Simulation summary

formula, symmetry, system, functional, mean atomic volume [Å³ per atom], observed
MgGeN2, R3m, -, DFT (PBEsol), 12.0, -
tetragonal MgAu2O4, I41/a, -, DFT (PBEsol), 11.7, -
tetragonal Ta2Ru, P4/mmm, -, SevenNet-l3i5 (machine-learned potential), 16.8, -
wurtzite CdSe, P63mc, -1.5% biaxial strain in the (11-20) plane, vdW-DF2, 31.9, unstrained CdSe (P63mc): volume 28.05 Å³/atom (diffraction)